First-principles data

At the DFT-PBE level, BaMg2Al2 [Cm] shows an a of 13.66 angstrom, a b lattice parameter of 4.472 angstrom, a lattice constant c of 10.29 angstrom, a ρ of 2.867 g/cm³, a mean nearest-neighbour distance of 2.941 angstrom and an interaxial angle β in the conventional cell of 117.9 deg.
At the GLLB-SC level, rhombohedral ScAlO$_{3}$ (scandium aluminate) [R32] (+2% biaxial strain parallel to (0001)) shows a calculated energy band gap of 7.29 eV.
According to DFT (LDA), cubic MoO$_{3}$ (molybdenum trioxide) [Pm$\bar{3}$m] (in the ReO$_{3}$ lattice) has a calculated energy band gap of 0.00 eV. Experimentally, unstrained MoO3 (orthorhombic alpha-MoO3, Pnma) has a band gap of 3.2 eV.
According to MACE-MPA-0 (machine-learned potential), orthorhombic Ge1 Si1 [Pmma] has a frequency of the lowest Γ-point optical mode (negative values denote imaginary frequencies) of 106.6 1/cm.